Calculated properties

According to SevenNet-l3i5 (machine-learned potential), Y₂₁Se₁₂Cl₂ (space group P-1) (middle pair) has a pair interaction energy (negative = attractive) of -0.015 eV.

According to r2SCAN+D3(BJ), W_Mo (next to 6 S) in MoVS₃Te (space group P-6m2) (site fraction 1/6) has a density of states within about 0.4 eV of the Fermi energy of 0.326 states/eV per atom, a spin polarisation near the Fermi level of -26.31 %, a total spin magnetic moment of the cell of 5.673 Bohr magnetons and a highest spin magnetic moment among all atomic sites of 0.969 Bohr magnetons.

At the DFT-PBEsol level, the (11-20) surface plane of Ni₂CuAl₄ (space group R-3m) (6.1 Å thick film) shows a surface formation energy of 1.63 J/m².

At the DFT-HSE06 level, NaSrBO₃ (space group P2₁/c) shows a calculated widest DOS gap near the Fermi level EF of 5.673 eV and a calculated occupied-unoccupied gap of 5.673 eV.

According to SevenNet-l3i5 (machine-learned potential), Au_Mn in hexagonal MnCoGe (space group P6₃/mmc) (site fraction 1/12) has an energy of substitution of 1.42 eV.

At the DFT-PBEsol level, BaO (space group P63/mmc) shows a formation energy from the elements of -2.57 eV/atom. In the lab, BaO (cubic, Fm-3m) shows a formation enthalpy of -548.1 kJ/mol (298 K).

According to DFT-r2SCAN, the (0 0 1) surface plane of Ti₂IrRh (space group Cmcm) (4.3 Å thick film) has an average nearest-neighbour interatomic distance of 2.454 Å, a vertical distance between the film's topmost and bottommost nuclei of 2.215 Å and a shortest interatomic distance d_min of 2.433 Å.

According to DFT-r2SCAN, Ti₂GeO₆ (space group C2/c) (remark: doubtful) has a hole effective mass mh* harmonically averaged over directions of 8.167 m₀.

At the DFT-r2SCAN level, FeB (space group Cmcm) shows a lattice parameter a of 2.902 Å, a lattice parameter b of 7.598 Å and a c lattice constant of 2.924 Å. Experimentally, FeB (Cmcm) has a = 2.951, b = 7.564, c = 2.953 Å (powder, X-ray diffraction, on the paper's own axes).

At the DFT-r2SCAN level, the (010) surface of ScGaN2 (space group Cm) (5.1 Å film) shows an EA of 2.66 eV.

According to DFT-HSE06, a neutral Cl-on-Tl antisite in Tl2PdClBr3 (space group Amm2) (28-atom cell, from the pure elements) (remark: doubtful: it includes the strain energy of another functional's geometry) has a formation energy E_f of 3.03 eV.

According to r2SCAN+SOC, the (010) surface of Pd3Au4Cu (space group C2/m) (6.0 Å film) has a work function φ of 5.29 eV.